DFT results

tetragonal AgPN$_2$ [I$\bar{4}$2d, no. 122] was studied in MS0, where its computed band gap equals 2.18 eV.

Zn₄SSeTe₂ [Cm] was studied in vdW-DF3-opt2, where its computed band gap equals 0.27 eV.

Within HSE, monoclinic AlScN$_2$ [C2/m, no. 12] is found to have a computed band gap of 1.91 eV.

Within GFN1-xTB (tight binding), graphite (C) [P63/mmc] is found to have a computed band gap of 0.00 eV. Experimentally, it has a band gap of 0.0 eV (graphite, 0 K).

orthorhombic Pd$_3$LiNaO$_4$ [Imm2, no. 44] was studied in HSE, where its computed band gap equals 1.88 eV.

Within rMGGAC, trigonal AgYS$_2$ [P3m1, no. 156] is found to have a computed band gap of 2.74 eV.

Within HSE, orthorhombic CuMo$_3$ [Immm, no. 71] is found to have a computed band gap of 0.00 eV.

Within r²SCAN, Al5P2As2Sb [R3m] (at 6 GPa) is found to have a computed band gap of 0.35 eV.

tetragonal Al$_3$Cu$_2$ [I4/mmm, no. 139] was studied in rSCAN, where its computed band gap equals 0.00 eV.

β-Ga2Se3 [Cc] (+0.8% biaxial strain in the (001) plane) was studied in HSE, where its computed band gap equals 2.08 eV. When unstrained Ga2Se3 (β, Cc) is measured, the band gap is 1.98 eV (300 K, indirect, optical absorption).

Within HSE, rhombohedral Ti$_3$PtTa$_2$ [R$\bar{3}$m, no. 166] is found to have a computed band gap of 0.00 eV.

titania(B) [C2/m, no. 12] (uniaxial strain ε = -0.5% along [010]) was studied in GFN1-xTB (tight binding), where its computed band gap equals 2.09 eV. In the lab, TiO2 (TiO2 (B), C2/m) shows a band gap of 3.0 eV (n-type).

Within GGA-PBEsol, tetragonal NbCo$_2$Si$_2$ [I4/mmm, no. 139] (under biaxial strain of +2.4% in the (100) plane, other dimensions fixed) is found to have a computed band gap of 0.00 eV.

monoclinic Ga$_2$Cs$_2$As$_2$O [C2/m, no. 12] was studied in SCAN, where its computed band gap equals 1.19 eV.

Within r²SCAN, tetragonal Rh$_2$BaGeAs [I4mm, no. 107] (+3% equibiaxial strain in (001)) is found to have a computed band gap of 0.00 eV.

orthorhombic CaN$_6$ [Fddd, no. 70] (with the lattice vectors of SrN$_6$) was studied in r²SCAN+D3(BJ), where its computed band gap equals 3.83 eV.

monoclinic SnCd$_2$Cs$_2$Te$_4$ [C2/m, no. 12] was studied in LDA, where its computed band gap equals 0.81 eV.

rhombohedral Sb$_2$S$_2$Se [R$\bar{3}$m, no. 166] (at 1.5 GPa) was studied in HSE12, where its computed band gap equals 0.84 eV. In the lab, Sb2S2Se (alloy, Pnma) shows a band gap of 1.42 eV (film, optical transmission).

rhombohedral SnIn$_2$MgO$_6$ [R3, no. 146] (uniaxial strain ε = +1% along [1$\bar{1}$00]) was studied in GGA-PBEsol, where its computed band gap equals 1.76 eV.

Within mBJ, monoclinic In$_2$ScYN$_4$ [P2/m, no. 10] (+2.4% equibiaxial strain in (001)) is found to have a computed band gap of 2.48 eV.

Within BEEF-vdW, orthorhombic Ga$_4$HgZnPd$_2$La$_2$ [C222, no. 21] is found to have a computed band gap of 0.00 eV.

Within HISS, orthorhombic Pt$_2$FeTi [Fmmm, no. 69] is found to have a computed band gap of 0.00 eV.

rhombohedral SnGe$_2$Si$_2$ [R3m, no. 160] was studied in r²SCAN+rVV10 (remark: doubtful: the gap is so narrow that the bands may be crossed or inverted), where its computed band gap equals 0.14 eV.

Within HISS+SOC, trigonal Mo$_2$W$_2$S$_7$Se [P3m1, no. 156] is found to have a computed band gap of 1.08 eV.